compound  symmetry  case  method  result  measured
monoclinic ordered Hf0.625Ti0.375N  C2/m  sheared by +5.4% between the [010] and [001] axes  MS2  density of states N(E) averaged over approximately EF ± 0.4 eV 0.351 states/eV per atom  -
rhombohedral ordered CdS0.5Se0.5  R3m  ordering with R3m symmetry, 12% of pairs unlike  Stillinger-Weber (force field)  V/N 26.2 Å3/atom  -
trigonal ordered Sc0.5Ga0.5N  P3m1  -  DFT-PBEsol  min. optical phonon freq. at Γ (imag. as negative) 144.9 cm^-1; average high-frequency dielectric constant 6.605; directionally averaged long-wavelength refractive index 2.570; birefringence Δn (ne − no) -0.039  -
alpha′-NaV2O5  -  at 6 gigapascals  DFT-PBEsol  cell length a 3.634 Å; b-axis length 11.28 Å; c-axis lattice parameter 4.076 Å; ρ_calc 4.071 g/cm3; average distance from each atom to its closest neighbor 1.812 Å; min. V–1NN distance 1.628 Å  NaV2O5 (Pmmn): a = 3.61, b = 11.311, c = 4.8 Å (295 K, diffraction, on the paper's own axes); NaV2O5 (α', Pmn21) at ambient pressure: density 3.47 g/cm³ (X-ray density from lattice constants)